Simulation summary

1. K<sub>2</sub>U<sub>2</sub>O<sub>7</sub> (space group P2<sub>1</sub>/c, monoclinic): r²SCAN electron effective mass 5.60 m_e
2. Y<sub>3</sub>Ag<sub>2</sub>Ga (space group P4/mmm, tetragonal): r²SCAN reflectance (450 nm) 40 %, reflectance (550 nm) 53 %, reflectance (633 nm) 57 %, reflectance (650 nm) 57 %
3. AgAs2O6 (space group C2/c): r²SCAN computed least direct gap slope with log volume -0.72 eV, log moment slope with log volume -0.56, hydrostatic bulk modulus 43.8 GPa
4. HoB<sub>12</sub> (space group Fm-3m, cubic): r²SCAN permittivity at 633 nm (ε1) 8.1, permittivity at 633 nm (ε2) 5.2
5. RbTlCuCl<sub>4</sub> (space group P2<sub>1</sub>/m, monoclinic): r2SCAN+rVV10 computed least direct gap 0.44 eV, computed band gap with spin-orbit coupling 0.43 eV
6. C<sub>5</sub>H<sub>16</sub>NO<sub>5</sub>P (space group P-1, triclinic): r2SCAN+rVV10 hole mass (at 3° from [1−10]) 8.2 m_e
7. PdTi<sub>4</sub>S<sub>8</sub> (space group F-43m, cubic): r²SCAN field gradient Vzz (Pd) 0.00 ×10²¹ V/m², field gradient Vzz (Ti) 0.33 ×10²¹ V/m², field gradient's asymmetry (Ti) 0.00, quadrupole coupling size (Ti) 1.98 MHz, highest NQR line (Ti) 0.425 MHz
8. Pd<sub>3</sub>Al<sub>2</sub> (space group I4/mmm, tetragonal): r²SCAN resistivity times mean free path along worst axis 15.7 ×10⁻¹⁶ Ω m²
9. NiPt (space group Pmmm, orthorhombic): r²SCAN largest spin moment within a sphere 0.93 μB [experimental value: Ni0.5Pt0.5 (alloy, Fm-3m): ordered moment = 0.28 μB (for Ni, magnetic diffuse neutron scattering)]
10. BiInSeS<sub>2</sub> (space group P2<sub>1</sub>/m, monoclinic): r2SCAN+rVV10 nearest neighbours (In–S) 2.59 Å, nearest neighbours (Bi–S) 2.68 Å, nearest neighbours (In–Se) 2.70 Å
11. TlGdI<sub>4</sub> (space group P-1, triclinic): r2SCAN+rVV10 formation energy -1.28 eV/atom
12. Ti<sub>4</sub>Co<sub>2</sub>Ga<sub>5</sub> (space group P2/m, monoclinic): r²SCAN mean Bader charge (Ti) 1.28 e, mean Bader charge (Co) -1.18 e, mean Bader charge (Ga) -0.55 e
13. AgSbTe (space group C2/m, monoclinic): r2SCAN+rVV10 resistivity times mean free path along worst axis 38.7 ×10⁻¹⁶ Ω m²
14. C<sub>5</sub>H<sub>6</sub>N<sub>3</sub>NaO<sub>7</sub> (space group P2<sub>1</sub>/m, monoclinic): r2SCAN+rVV10 elastic constant (C44) 18.6 GPa, elastic constant (C55) 9.1 GPa, elastic constant (C66) 8.3 GPa, elastic constant (C15) -6.3 GPa, elastic constant (C25) -12.7 GPa, elastic constant (C35) -12.3 GPa
15. La<sub>4</sub>Rh<sub>3</sub>Si (space group Pmm2, orthorhombic): r²SCAN unscreened plasma energy of free electrons 2.81 eV, least unscreened plasma energy over polarisations 2.01 eV, lowest plasmon 10.78 eV, plasmonic quality −ε1/ε2 at 633 nm 0.00, sunlight absorbed by an opaque piece 42 %, daylight through a 10 nm film 21 %
16. Nb8Co2PdSb4 (space group I-42m): r²SCAN mean Bader charge (Nb) 0.74 e, mean Bader charge (Co) -0.98 e, mean Bader charge (Pd) -0.53 e, mean Bader charge (Sb) -0.86 e
17. VPd<sub>4</sub>Au<sub>3</sub> (space group I4/mmm, tetragonal): r²SCAN states at Fermi level with spin-orbit coupling 0.46 per eV per atom
18. AgTeOF<sub>3</sub> (space group P4<sub>2</sub>/n, tetragonal): r²SCAN electron effective mass 3.80 m_e
19. Tb<sub>2</sub>Ni<sub>5</sub>C<sub>3</sub> (space group P4/mbm, tetragonal): r²SCAN interband ε2 (3 eV) 10, interband ε2 (5 eV) 7.1
20. Ba<sub>2</sub>Pd<sub>2</sub>Au<sub>15</sub> (space group R-3m, rhombohedral): r²SCAN interband ε2 (3 eV) 9.7, interband ε2 (5 eV) 4.6
21. CsPtO<sub>2</sub> (space group Cmcm, orthorhombic): r2SCAN+rVV10 electron mass (along c) 4.9 m_e
22. NiTe<sub>6</sub>O<sub>13</sub> (space group R-3, rhombohedral): r2SCAN+U elastic constant (C15) -6.6 GPa
23. AcSCl (space group P2<sub>1</sub>/c, monoclinic): r2SCAN+rVV10 field gradient Vzz (Ac) 8.55 ×10²¹ V/m², field gradient's asymmetry (Ac) 0.48, field gradient Vzz (S) 0.47 ×10²¹ V/m², field gradient's asymmetry (S) 0.86, quadrupole coupling size (S) 0.791 MHz, highest NQR line (S) 0.441 MHz
24. CrPaSi2O8 (space group I-4m2): r2SCAN+U electron density of states mass 9.4 m_e, effective density of conduction states at 300 K 7.2e+20 per cm³, distance to the next conduction band of its spin 0.38 eV, hole mass 3.3 m_e, hole density of states mass 6.1 m_e, effective density of valence states at 300 K 3.8e+20 per cm³